Simulation summary

DFT-r2SCAN predicts that Hg3RhK (space group Pm-3m) has a net magnetization of 0.00 μB per atom.
DFT-HSE06 predicts that CuLuCl4 (space group I41/a) has a theoretical min. direct gap of 4.31 eV.
DFT-r2SCAN gives MoEuBa2O6 (space group Fm-3m) a ΔEf of -2.91 eV/atom.
r2SCAN+rVV10 gives ScKS2 (space group P63/mmc) a V/N of 22.7 Å³ per atom. In experiments on ScKS2 (R-3m), the volume is 22.76 Å³/atom (292 K, diffraction).